Simulation summary

Crystal & Symmetry & System & observed & Functional & Remark & Volume [Å³ per atom] \\
\hline
MnNiV2O7 & C2 & -3% uniaxial strain along [001] & - & DFT-r2SCAN & not the ground state & 11.9 \\
monoclinic Pt$_{5}$Rh$_{2}$ & C2/m & ε_[100] = +2%, uniaxial & - & DFT-PBEsol & - & 14.7 \\
tetragonal IrNiBaSi$_{2}$ & I-4m2 & - & - & DFT-PBEsol & - & 19.3 \\
tetragonal Ga$_{2}$Co$_{3}$ & P4/mmm & - & - & DFT-r2SCAN & doubtful & 11.6 \\
monoclinic Pt$_{2}$Pd$_{4}$La$_{2}$Si & C2/m & - & - & PET-OMat-S (machine-learned potential) & - & 19.0 \\
Mn4N & Pm-3m & - & volume 11.57 Å³/atom (diffraction) & DFT-r2SCAN & doubtful & 12.6 \\
orthorhombic molybdenum(VI) oxide & Cmcm & ε_[010] = -0.5%, uniaxial & unstrained MoO3 (Pnma): volume 12.69 Å³/atom (diffraction) & r2SCAN+rVV10 & - & 12.2 \\
Cd4La3CePd8 & R-3m & - & - & DFT-PBEsol & - & 21.0 \\
Ba2Sr4N3H3 & C2/m & - & - & DFT-PBEsol & - & 19.8 \\
InAl5P2As4 & P3m1 & - & - & DFT-r2SCAN & - & 22.9 \\
orthorhombic ZnHg$_{3}$S$_{4}$ & Amm2 & Imm2 ordering & - & DFT-PBEsol & - & 23.8 \\
trigonal Cu$_{3}$NiBa$_{2}$Si$_{2}$ & P3m1 & - & - & DFT-r2SCAN & - & 20.8 \\
In2O6BrCl & R3m & - & - & DFT-r2SCAN & - & 17.7 \\
trigonal Sn$_{3}$Ge$_{12}$Pb & P3m1 & ε_[11-20] = -1%, uniaxial & - & DFT-PBEsol & - & 25.9 \\
tetragonal InCoFe & I4mm & - & - & WC & - & 13.9 \\
Sc2FeGa4Sn2 & I4/mmm & - & - & DFT-PBEsol & - & 18.5 \\
hexagonal Ta$_{2}$Ca$_{3}$O$_{3}$Se$_{4}$ & P6$_{3}$ & - & - & DFT-HSE06 & - & 20.3 \\
monoclinic ZnRhCa$_{2}$O$_{6}$ & C2/m & at a pressure of 10 GPa & - & DFT-r2SCAN & - & 10.9 \\
full-Heusler ZrCo2Ga & Fm-3m & +2% biaxial strain in the (001) plane & - & DFT-r2SCAN & - & 14.0 \\
orthorhombic PdNb$_{2}$ & Fmmm & - & - & HISS & - & 16.6 \\
orthorhombic Pt$_{8}$MoTa & Cmmm & - & - & PET-OMAD-S (machine-learned potential) & - & 15.2 \\
tetragonal In$_{3}$Pt & I4/mmm & - & - & OFR2 & - & 20.5 \\
rhombohedral tungsten dinitride & R-3m & - & - & HSE03 & - & 9.6 \\
tetragonal Al$_{2}$CuTi & P4/mmm & - & - & MACE-MPA-0 (machine-learned potential) & doubtful: it relaxed to a cell whose proportions differ from the given one's by over 8% & 14.5 \\